Computed values

Fe3As2 in P-6m2 was studied in r2SCAN+rVV10, where its atomic volume equals 14.1 Å3/atom.
BaSrTbBiO6 in F-43m was studied in r2SCAN, where its atomic volume equals 15.8 Å3/atom.
CoWO3(CO3) in P21/c was studied in r2SCAN+U+rVV10, where its atomic volume equals 10.4 Å3/atom.
Mn6Nb6Ge3SiBAs in No. 143 was studied in r2SCAN, where its atomic volume equals 14.6 Å3/atom.
SnIn2CdAs4 in No. 121 was studied in r2SCAN+rVV10, where its atomic volume equals 28.1 Å3/atom.
In experiments on RuTa (P4/mmm), the volume is 15.37 Å³/atom (diffraction). RuTa in No. 10 was studied in r2SCAN, where its atomic volume equals 15.8 Å3/atom.
Ta2HfSiB2O12 in No. 109 was studied in HSE06, where its atomic volume equals 9.5 Å3/atom.
Within r2SCAN, dicalcium stannide (Ca2Sn) in No. 62 is found to have an atomic volume of 31.9 Å3/atom.
Within r2SCAN+U, V2RuO5 in No. 2 is found to have an atomic volume of 10.1 Å3/atom.
Within r2SCAN, InLa3O6 in No. 206 is found to have an atomic volume of 17.0 Å3/atom.
VBi3 in Pnma was studied in r2SCAN+rVV10, where its atomic volume equals 29.4 Å3/atom.
AuAgSrGe in No. 25 was studied in r2SCAN, where its atomic volume equals 23.2 Å3/atom.
MgBe2H6 in P21 was studied in r2SCAN, where its atomic volume equals 8.6 Å3/atom.
Experimentally, ThC (Fm-3m) has a volume of 24.46 Å³/atom (diffraction). thorium monocarbide (ThC) in No. 160 was studied in r2SCAN, where its atomic volume equals 19.3 Å3/atom.
Within r2SCAN, Pd2BaS4 in No. 11 is found to have an atomic volume of 22.5 Å3/atom.
Within r2SCAN, Sc2GaO4 in Immm is found to have an atomic volume of 12.3 Å3/atom.